DFT results

compound & symmetry & system & theory & result & measured \\
\hline
GaAl2 & P-3m1, no. 164 & +1.2% isotropic strain within the (0001) plane & DFT (PBEsol) & unit cell dimension a 2.898 Å; mass density 4.080 g cm⁻³; average nearest-neighbor distance 2.838 Å & - \\
alpha-MoB2 & P6/mmm & -3% biaxial strain in the (0001) plane & DFT (PBEsol) & unit cell dimension a 2.926 Å; unit-cell edge length c 3.380 Å; mass density 7.791 g cm⁻³; average nearest-neighbor distance 1.923 Å; distance from boron to the closest atom in its first coordination shell 1.689 Å; distance from B to its farthest first-shell neighbor 1.689 Å & unstrained MoB2 (C32, P6/mmm): a = 3.04, c = 3.06 Å (68 at% B); unstrained MoB2 (hexagonal, P6/mmm): density 7.8 g/cm³ \\
AlPN2 & - & 2D form & DFT (PBE) & unit cell dimension a 2.913 Å; cell parameter along the b axis 5.194 Å; average nearest-neighbor distance 1.724 Å; vertical height h between the lowest and highest atoms 3.594 Å; distance from phosphorus to the closest atom in its first coordination shell 1.647 Å; distance from P to its farthest first-shell neighbor 1.776 Å & - \\
RbV3Ge2O9 & P63/mmc & - & PBE+U & unit cell dimension a 6.005 Å; unit-cell edge length c 13.94 Å & - \\
alpha-germanium selenide & Pnma, no. 62 & uniaxially strained by +0.75% along [001] & r2SCAN+rVV10 & unit cell dimension a 10.99 Å; cell parameter along the b axis 3.792 Å; unit-cell edge length c 4.569 Å; mass density 5.287 g cm⁻³; average nearest-neighbor distance 2.557 Å; distance from selenium to the closest atom in its first coordination shell 2.557 Å & GeSe (Pnma): a = 10.818, b = 3.833, c = 4.388 Å (powder XRD, on the paper's own axes); unstrained GeSe (orthorhombic, Pnma): density 5.6 g/cm³ (298 K) \\
Hf2WMoN4 & C2/m, no. 12 & uniaxially strained by +1.2% along [010] & r2SCAN meta-GGA & unit cell dimension a 12.64 Å; cell parameter along the b axis 2.977 Å; unit-cell edge length c 5.079 Å; mass density 13.14 g cm⁻³; average nearest-neighbor distance 2.220 Å; distance from nitrogen to the closest atom in its first coordination shell 2.208 Å & - \\
AgSbTe2 & R-3m & - & DFT (PBEsol) & unit cell dimension a 4.280 Å; unit-cell edge length c 20.39 Å; mass density 7.466 g cm⁻³; average nearest-neighbor distance 2.966 Å & a = 4.295, c = 21.073 Å (neutron powder diffraction); AgSbTe2 (Fm-3m): density 7.12 g/cm³ (composition may be Ag19Sb29Te52) \\
ZrN (zirconium nitride) & P63/mmc, no. 194 & - & DFT-LDA & unit cell dimension a 3.133 Å; unit-cell edge length c 5.388 Å; mass density 7.628 g cm⁻³; average nearest-neighbor distance 2.256 Å & ZrN (fcc, Fm-3m): density 7.32 g/cm³ \\
PtPd2NiGe4 & Pm, no. 6 & -2.25% isotropic strain within the (001) plane & DFT (PBE) & unit cell dimension a 5.590 Å; cell parameter along the b axis 3.552 Å; unit-cell edge length c 6.336 Å; mass density 9.995 g cm⁻³; average nearest-neighbor distance 2.460 Å; distance from nickel to the closest atom in its first coordination shell 2.434 Å & - \\
NaBiV2O6 & P1, no. 1 & - & PBE+U & unit cell dimension a 5.413 Å; cell parameter along the b axis 5.475 Å; unit-cell edge length c 5.505 Å & - \\
rhombohedral bismuth(III) selenide & R-3m, no. 166 & under 6 GPa pressure & PBE+D3(BJ) & unit cell dimension a 4.022 Å; unit-cell edge length c 27.11 Å; mass density 8.589 g cm⁻³; average nearest-neighbor distance 2.849 Å; distance from selenium to the closest atom in its first coordination shell 2.815 Å; distance from Se to its farthest first-shell neighbor 2.987 Å & Bi2Se3 (paraguanajuatite, R-3m) at ambient pressure: density 7.68 g/cm³ (single crystal); Bi2Se3 (rhombohedral, R-3m) at ambient pressure: a = 4.14, c = 28.701 Å (300 K, hexagonal setting, powder XRD) \\
InAl3Sb4 & R3m & - & DFT (PBE) & unit cell dimension a 4.473 Å; unit-cell edge length c 43.82 Å; mass density 4.480 g cm⁻³; average nearest-neighbor distance 2.710 Å & - \\